* Ga2B4As3Sb3 [P3m1, no. 156]: evGW0@r2SCAN calculated energy band gap 0.99 eV
* Y4HfZr3O14 [R-3m]: PBE0 calculated energy band gap 5.27 eV
* LuAl2 [P6/mmm]: HSE06 calculated energy band gap 0.00 eV [observed: LuAl2 (Fd-3m): band gap = 0 eV (a metal, no gap)]
* C4H5F2NO2 [P21/c], at 3 GPa: HSE06+D3(BJ) calculated energy band gap 7.23 eV
* Cs2LiYI6 [Fm-3m, no. 225], uniaxial strain ∥ [110]: +1%: HSE06 calculated energy band gap 4.05 eV
* C4H8CuN2O4 [P2_1/c, no. 14]: HSE06+D3 calculated energy band gap 3.97 eV
* Sn3Ge2 [Cm]: HSE06 calculated energy band gap 0.00 eV
* Ta5Mn4Ir [P4/mmm], +1.2% uniaxial strain along [110]: PBEsol calculated energy band gap 0.00 eV
* Ag2InF5 [Cmcm, no. 63]: HSE06 calculated energy band gap 2.79 eV
* Hf6CoGa2 [P-62m, no. 189], under 12 GPa: LDA calculated energy band gap 0.00 eV
* alpha-aluminum: HISS calculated energy band gap 0.00 eV [observed: band gap = 0 eV (a metal, no gap)]
* SrHfTeO6 [P312, no. 149]: GW (G0W0 from LDA) calculated energy band gap 5.13 eV
* VTiNbS6 [Cm]: r2SCAN+D3(BJ) calculated energy band gap 0.00 eV
* MnTaSe3 [P2_1/m, no. 11]: rVV10 calculated energy band gap 0.00 eV
* uranium arsenide [Pm-3m, no. 221]: mTASK calculated energy band gap 0.00 eV [observed: UAs (Fm-3m): band gap = 0 eV (a metal, no gap)]
* Co3Ni5 [P4/mmm, no. 123]: PBEsol calculated energy band gap 0.00 eV
* manganese orthotellurate [R-3, no. 148]: GW (G0W0 from r2SCAN) calculated energy band gap 2.08 eV [observed: band gap = 2.6 eV (powder, UV-vis diffuse reflectance)]
* D0a MoNi3, +2.4% biaxial strain in (010), no Poisson relaxation: HSE06 calculated energy band gap 0.00 eV
* Mg4SiGeO8 [F-43m], +0.75% biaxial strain in the (001) plane: TPSS calculated energy band gap 4.09 eV
* Ba2Na2Te2Se [C2/m, no. 12]: sX-LDA calculated energy band gap 2.19 eV
* La4InTe2S [I4/mmm]: HSE06 calculated energy band gap 0.00 eV
* Sn3Te4 [R-3m, no. 166], +1.5% biaxial strain in (0001), no Poisson relaxation: rVV10 calculated energy band gap 0.00 eV
* Ca6SnSiO2 [P4/mmm, no. 123]: HSE06 calculated energy band gap 0.42 eV
* MnCu4Hg5 [P4/mmm, no. 123], ε_biax = -2.4% in the (001) plane: PBEsol+DMFT calculated energy band gap 0.00 eV
* Hf2PtSe3Te3 [Cm, no. 8], uniaxial strain ∥ [100]: -0.8%: BEEF-vdW calculated energy band gap 0.27 eV
* GeSSe [P2, no. 3]: HSE06+D3(BJ) calculated energy band gap 0.97 eV
* ScSe2 [Pmmn, no. 59]: r²SCAN (remark: doubtful: the cell's symmetry or starting geometry may have kept it from a lower structure) calculated energy band gap 0.00 eV
* C6H4N2O [P21/c], at 1 GPa: HSE06+D3 calculated energy band gap 3.46 eV
* Ba2BiSbO6 [Cm, no. 8]: rSCAN calculated energy band gap 0.83 eV
* palladium monotelluride [Fm-3m, no. 225], +1.5% biaxial strain in (001), no Poisson relaxation: PBEsol calculated energy band gap 0.00 eV [observed: unstrained PdTe (P63/mmc): band gap = 0 eV (a metal, no gap)]
* Mg2CdSn3O6 [Cm, no. 8], sheared by +2.25% between the [100] and [010] axes: r2SCAN+D3(BJ) calculated energy band gap 1.94 eV
* Cu4ZnHgGe2S2Se6 [Cm], +3% biaxial strain in the (001) plane: PBEsol calculated energy band gap 0.00 eV